Computed values

Calculations on MgZn5O6 (Cm) (+1.6% biaxial strain in the (001) plane) with rigid-ion Morse (force field) yield an atomic volume of 12 A^3/atom.

With DFT (PBE), we obtain for trigonal Te (P3₁21, No. 152) an atomic volume of 35 A^3/atom. In experiments on it, the volume is 34.00 Å³/atom (diffraction).

Calculations on PdNiGeSi (Pm) (+1.8% shear strain between [100] and [010]) with DFT (LDA) yield a near-Fermi-level density of states (DOS, window half-width ≈ 0.2 eV) of 0.258 states/eV per atom, a strain energy per atom of 1.398 meV/atom and a σ_shear of 1.844 GPa.

With DFT (PBE), we obtain for B1 MgO ((001) plane strained biaxially by +2.4%, remaining dimensions unchanged) a low-frequency dielectric constant of 13. As measured, unstrained MgO (halite, Fm-3m) has a static permittivity of 9.7.

With DFT (PBE), we obtain for SnSiO4 (P21) (+1.5% uniaxial strain along [001]) a m_e* of 0.62 m_e.

With DFT (LDA), we obtain for ZrO2 (C2/m) (remark: doubtful: it includes the strain energy of another functional's geometry) a heat of formation of -3.7 eV/atom. In the lab, ZrO2 (P21/c) shows a formation enthalpy of -1101 kJ/mol, or -3.802 eV per atom (at 298.15 K).

Calculations on MoGeSi (I4mm, No. 107) (biaxially strained by +3% in the (001) plane) with PET-MAD-S 1.6 (machine-learned potential) yield an atomic volume of 15 A^3/atom.

With DFT (r2SCAN), we obtain for MgRuSn₄ (I4/mcm, No. 140) (biaxially strained by -1.2% in the (001) plane) (remark: doubtful) a near-Fermi-level density of states (DOS, window half-width ≈ 0.4 eV) of 0.208 states/eV per atom.

Calculations on Mg₁₄CuMnO₁₆ (P4/mmm, No. 123) ((001) plane strained biaxially by -2.4%, remaining dimensions unchanged) with rVV10 yield a near-Fermi-level density of states (DOS, window half-width ≈ 0.4 eV) of 0.103 states/eV per atom, a spin polarization P close to the Fermi level of 20.48 % and a highest spin magnetic moment among all atomic sites of 3.627 Bohr magnetons.

Calculations on Co4Pd3Ni (Amm2) with DFT (PBE) yield a magnetic moment of 1.1 μB per atom.

Calculations on Nb₂C (P-3m1, No. 164) (biaxially strained by +0.5% in the (0001) plane) with DFT (PBEsol) yield an atomic volume of 14 A^3/atom.

With LAK, we obtain for PtNiSi₂ (Pmn2₁, No. 31) (remark: doubtful: it includes the strain energy of another functional's geometry) a heat of formation of -0.5 eV/atom.

With DFT (LDA), we obtain for WMoS₃Se (P3m1, No. 156) (biaxially strained by -1.6% in the (0001) plane) an atomic volume of 17 A^3/atom.

Calculations on NiAs-type MoN (P6₃/mmc, No. 194) with DFT (PBEsol) yield an atomic volume of 10 A^3/atom. Measurements on MoN (P63mc) find a volume of 10.01 Å³/atom (diffraction).

Calculations on Ti₃Co₃Ge₂Si (P-6, No. 174) (shear strain of +1.5% between the [11-20] and [1-100] directions) with r²SCAN+rVV10 yield a near-Fermi-level density of states (DOS, window half-width ≈ 0.2 eV) of 0.696 states/eV per atom.

With DFT (PBEsol), we obtain for YAgSTe (Pmm2) (remark: doubtful: the gap is so narrow that the bands may be inverted) a m_e* of 0.42 m_e.